formula, symmetry, system, functional, remark, result, experiment
HfTi2N3, R32, -, MS2, -, theoretical band gap 0.00 eV, -
TiVO4, Cmmm, "(010) surface, 9.9 Å film", DFT-PBE, -, surface energy 0.35 J/m2, -
InCo, Pm-3m, "(110) surface, 4.3 Å film", DFT-PBEsol, -, density of states within about 0.2 eV of the Fermi level 1.715 states/eV per atom; spin polarisation near the Fermi level -68.31 %; largest spin moment on one atom 1.223 μB, -
Ge2SiC, "P3m1, #156", "neutral C self-interstitial (C_{i}), 36-atom cell, from the pure elements", DFT-PBE, -, defect formation energy 2.51 eV, -
Au, I4/mmm, -, MACE-MPA-0 (machine-learned potential), -, volume 18.2 Å³/atom, "Au (Fm-3m): volume = 16.88 Å³/atom (293 K, diffraction)"
WTiSe4, -, sheet, DFT-PBE, -, work function 5.55 eV, -
rhombohedral barium titanate, "R3m, #160", "neutral Ti-site vacancy (VTi), 35-atom cell, from the pure elements", MACE-MPA-0 (machine-learned potential), -, defect formation energy 13.13 eV, -
Ti3InN4, "Pm-3m, #221", "neutral N-site vacancy (VN) (next to 6 Ti), 32-atom cell, from the pure elements", DFT-PBEsol, -, defect formation energy 2.08 eV, -
InSb3Se2Te4, "Cm, #8", -, DFT-PBE, doubtful: the gap is so narrow that the bands may be crossed or inverted, theoretical smallest direct gap 0.603 eV, -
lead, -, "thin film exposing the (0001) face, about 15 Å thick, with Ge for the outermost Pb", DFT-PBE, -, density of states within about 0.2 eV of the Fermi level 0.547 states/eV per atom, -
Hg2PBr, R3m, "(11-20) surface, 8.7 Å film", PBE+D3, doubtful: it includes the strain energy of another functional's geometry, surface energy 0.18 J/m2, -
CuAl4, "Immm, #71", -, DFT-PBE, -, density of states within about 0.2 eV of the Fermi level 0.402 states/eV per atom, -